{"compound": "L-antimony(III) oxide fluoride", "method": "r2SCAN+D4", "formation enthalpy [eV atom⁻¹]": -1.9}
{"compound": "hexagonal Laves phase Be2Mo", "method": "r2SCAN", "elastic shear modulus [GPa]": 163, "E-modulus [GPa]": 387}
{"compound": "trigonal V2CCl2", "space_group": "P-3m1, No. 164", "method": "r2SCAN+rVV10", "net spin moment [Bohr magnetons per atom]": 0.0}
{"compound": "trigonal Co3Rb2S2O10", "space_group": "P-3m1, No. 164", "method": "the learned potential PET-OMATPES, at its own relaxed structure and not DFT's", "equilibrium volume predicted by a machine-learned interatomic potential [A^3/atom]": 20.41, "MLIP formation energy of the MLIP-relaxed structure [eV atom⁻¹]": -1.472, "energy above hull after MLIP-only relaxation [meV/atom]": 158}
{"compound": "Li2TcI6", "space_group": "C2/m", "method": "PBE", "PBE magnetic polarization μ_0M [T]": 0.00}
{"compound": "monoclinic HgAgBr3", "space_group": "Cm, No. 8", "method": "r2SCAN+rVV10", "net spin moment [Bohr magnetons per atom]": 0.0}
{"compound": "tetragonal NiThP", "space_group": "I41md, No. 109", "method": "BEEF-vdW", "density [g/cm³]": 9.60, "electronic density of states at the Fermi level N(E_F) [per eV per atom]": 0.61}
{"compound": "RbNaCu2O4", "space_group": "P-1", "method": "r2SCAN+rVV10", "K_0 [GPa]": 53}
{"compound": "orthorhombic Ru7Ce3Si6", "space_group": "Cmmm, No. 65", "method": "r2SCAN", "density [g/cm³]": 7.88, "decomposition energy (negative if stable) [meV/atom]": 36, "cohesive energy [eV atom⁻¹]": 6.10, "electronic density of states at the Fermi level N(E_F) [per eV per atom]": 0.50}
{"compound": "tetragonal Pt2LuSi2", "space_group": "P4/nmm, No. 129", "method": "r2SCAN", "formation enthalpy [eV atom⁻¹]": -1.1}
{"compound": "monoclinic Sn3TlAuK4", "space_group": "Cc, No. 9", "method": "PBE", "net spin moment [Bohr magnetons per atom]": 0.0}
{"compound": "tetragonal TbTlTe4", "space_group": "P4/nbm, No. 125", "method": "r2SCAN", "O2 mass uptake (step 1) [%]": 1.8}
{"compound": "Nb2I5Br3", "space_group": "P1", "system": "gap: HSE06, wavelength: 589, thickness: 500", "method": "an independent-particle absorption spectrum (r2SCAN+D4, shifted to HSE06's gap)", "theoretical absorption onset relative to the band gap [eV]": 0.16, "difference in optical absorption threshold between polarizations [eV]": 0.20, "absorption coefficient at 589 nm [per μm]": 11.25, "photovoltaic efficiency limit for an absorber thickness of 500 nm [%]": 28.0}
{"compound": "stannite InZn2CuS4", "space_group": "I-42m, No. 121", "method": "r2SCAN", "O2 mass uptake (step 1) [%]": 8.2}
{"compound": "wurtz-stannite CZSiS", "method": "HSE06", "theoretical minimum vertical gap between the valence and conduction bands [eV]": 2.67, "lab value": "smallest direct gap 3.32 eV (wurtz-stannite, 300 K)"}
{"compound": "tetragonal NiBaO2", "space_group": "I-42d, No. 122", "method": "r2SCAN+U", "maximal altermagnetic spin-splitting energy [eV]": 0.20, "average AM spin splitting [eV]": 0.052, "E(lowest non-altermagnetic order) − E(lowest altermagnetic order) [meV per magnetic atom]": 0.3}
{"compound": "orthorhombic Cd4TlAsSe4", "space_group": "Imm2, No. 44", "method": "r2SCAN+rVV10", "net spin moment [Bohr magnetons per atom]": 0.0}
{"compound": "Au2MnGa", "space_group": "I4/mmm", "method": "r2SCAN", "V/N [A^3/atom]": 16}
{"compound": "tetragonal P4N4Cl8", "space_group": "P-4, No. 81", "method": "r2SCAN+D4", "theoretical minimum vertical gap between the valence and conduction bands [eV]": 4.70}
{"compound": "LaBiO2I2", "space_group": "P4mm", "method": "HSE06", "theoretical minimum vertical gap between the valence and conduction bands [eV]": 2.75}
{"compound": "rhombohedral PdMg4O5", "space_group": "R-3m, No. 166", "method": "PBE", "density [g/cm³]": 4.64, "decomposition energy (negative if stable) [meV/atom]": 150, "cohesive energy [eV atom⁻¹]": 4.62}
{"compound": "tetragonal SrBaF4", "space_group": "I41/amd, No. 141", "method": "HSE06", "theoretical bandgap [eV]": 8.8}
{"compound": "orthorhombic magnesium silver antimonide", "space_group": "Cmcm, No. 63", "system": "compare: mixture", "method": "LDA", "V_0 (LDA) [A^3/atom]": 21.36, "energy of formation ΔE_f (DFT-LDA) [eV atom⁻¹]": -0.188, "lab value": "MgAgSb (I-4c2): volume 22.27 Å³/atom (diffraction)"}
{"compound": "tetragonal Ir2ThB2", "space_group": "I4/mmm, No. 139", "method": "r2SCAN", "density [g/cm³]": 14.18, "decomposition energy (negative if stable) [meV/atom]": 67, "cohesive energy [eV atom⁻¹]": 7.26, "electronic density of states at the Fermi level N(E_F) [per eV per atom]": 0.31}